Simulation summary

At the BEEF-vdW level, PdNi2InSb [P3m1] (under biaxial strain of +3% in the (0001) plane) shows a volume of 17.9 Å³ per atom.
At the SevenNet-l3i5 (machine-learned potential) level, Pd7Al [I4/mmm] shows a volume of 15.2 Å³ per atom.
According to rVV10, Ti2ReS3Se3 [Cm] has a volume of 20.4 Å³ per atom.
At the SOGGA11 level, ordered HgSe0.8Te0.2 [R3m] (under biaxial strain of -3% in the (0001) plane) shows a volume of 32.4 Å³ per atom.
At the r2SCAN+D3(BJ) level, C8H26Al2N4 [P-1] (at 3 GPa) shows a volume of 6.9 Å³ per atom.
At the HSE06+D3(BJ) level, C8H18N2O4 [C2/m] (at 4 GPa) shows a volume of 6.9 Å³ per atom. Experiment gives C8H18N2O4 (C2/m) at ambient pressure a volume of 8.38 Å³/atom (298 K, diffraction).
At the DFT-r2SCAN level, SrMg3PbN4 [Cm] (+3% uniaxial strain along [001]) shows a volume of 14.9 Å³ per atom.
According to DFT-PBEsol, Fe7Ni3 [C2/m] (+1% uniaxial deformation along [001]) has a volume of 10.9 Å³ per atom.
According to optB88-vdW, SrScPt2Ga2 [P-3m1] has a volume of 21.0 Å³ per atom.
According to DFT-PBEsol, NpNi2Pb2 [I4/mmm] has a volume of 20.6 Å³ per atom.
According to DFT-PBEsol, copper germanide [Pm-3m] has a volume of 12.3 Å³ per atom.
At the r2SCAN+D3(BJ) level, copper(I) dicyanamide [Cmcm] (+1% uniaxial deformation along [001]) shows a volume of 12.8 Å³ per atom.
According to DFT (LDA), NbRu3 [I4/mmm] (-2.4% uniaxial deformation along [001]) has a volume of 14.1 Å³ per atom.
According to DFT (LDA), HF3 [P21/m] (remark: doubtful: it relaxed to a cell whose proportions differ from the given one's by over 8%) has a volume of 9.2 Å³ per atom.
According to DFT-r2SCAN, tetragonal zircon bismuth vanadate [I41/amd] has a volume of 14.4 Å³ per atom. Measurements on it find a volume of 14.63 Å³/atom (diffraction).
According to PET-OMat-S (machine-learned potential), LaScPtNiZn4 [Amm2] has a volume of 18.2 Å³ per atom.